DFT results

With DFT (PBEsol), we obtain for In2AlPAs2 (Imm2) a conduction-band effective mass of 0.05 m0.
Calculations on tetragonal SrAuCuGe$_{2}$ (I$\bar{4}$m2) with DFT (PBEsol) yield an atomic volume of 19.6 Å³/atom.
With r2SCAN+rVV10, we obtain for orthorhombic C$_{2}$Cl$_{4}$N$_{3}$P (Cmcm) (at 1 GPa) (remark: doubtful) a conduction-band effective mass of 3.34 m0.
Measurements on unstrained YVO4 (I41/amd) find a band gap of 3.8 eV. Calculations on wakefieldite (yttrium orthovanadate) ((100) biaxial strain, ε = -2%) with HSE06 hybrid DFT yield a theoretical bandgap energy of 4.64 eV.
With r2SCAN+rVV10, we obtain for Pb2Al2O5 (Immm) (remark: doubtful: it includes the strain energy of another functional's geometry) an E$_{form}$ of -1.97 eV per atom.
With MACE-MPA-0 (machine-learned potential), we obtain for orthorhombic MnAg$_{2}$ (Pnma) an atomic volume of 17.1 Å³/atom.
Calculations on trigonal RhGe$_{4}$ (P3$_{1}$21) with DFT-LDA (remark: doubtful: the average over energy may be far from the value at the Fermi level itself, and can even change the other way) yield an electronic DOS in a window of about ±0.4 eV centered on the Fermi energy of 0.272 states/eV per atom.
Calculations on C7H10O5 (P1) with r2SCAN meta-GGA (remark: doubtful: it includes the strain energy of another functional's geometry) yield an E$_{form}$ of -0.52 eV per atom.
With WC, we obtain for TaNi2Al5 (I4/mmm) (at 6 GPa) an electronic DOS in a window of about ±0.2 eV centered on the Fermi energy of 0.282 states/eV per atom.
With WC, we obtain for tetragonal TaAu$_{6}$Sb (P4/mmm) (remark: doubtful: it includes the strain energy of another functional's geometry) an E$_{form}$ of 0.09 eV per atom.
With MACE-MPA-0 (machine-learned potential), we obtain for tetragonal Au$_{3}$NbTe$_{4}$ (P$\bar{4}$2m) a minimum optical phonon frequency ω$_{min}$ at the Γ point (imaginary modes negative) of -25.30 cm-1.
With PET-MAD-S 1.6 (machine-learned potential), we obtain for orthorhombic SrAuGe$_{2}$ (Cmcm) (remark: without LO-TO splitting) a highest phonon wavenumber at q = 0 (without LO–TO splitting) of 230 cm-1.
With evGW0@PBEsol, we obtain for orthorhombic Pb$_{3}$CdSe$_{4}$ (Amm2) (at 1 GPa) an optical absorption threshold at 10 per micron of 1.791 eV, a reflectivity R(λ = 589 nm) of 47.95 %, a real part of the complex refractive index at 589 nm of 5.087, a real part of the complex refractive index at 193 nm of 1.068 and an optical constant k at λ = 193 nm of 1.892.
Calculations on BaFePtO6 (P-31c) (no spin) with rSCAN (remark: doubtful: it includes the strain energy of another functional's geometry) yield an E − E$_{FM}$ (reference started ferromagnetic) of 879.6 meV per Fe atom.
With PET-OMat-S (machine-learned potential), we obtain for hexagonal TaMnGaC (P$\bar{6}$m2) a minimum optical phonon frequency ω$_{min}$ at the Γ point (imaginary modes negative) of 67.67 cm-1.
In the lab, C10H4F2O2S (Pnma) shows a = 19.837 Å (single crystal, 120 K, single-crystal X-ray diffraction, on the paper's own axes). Calculations on orthorhombic C$_{10}$H$_{4}$F$_{2}$O$_{2}$S (Pnma) with HSE06+D3 yield a unit-cell parameter a of 19.93 Å, a lattice parameter b of 11.51 Å, a unit-cell parameter c of 3.791 Å, a theoretical density of 1.727 g/cc and an average nearest-neighbor distance of 1.258 Å.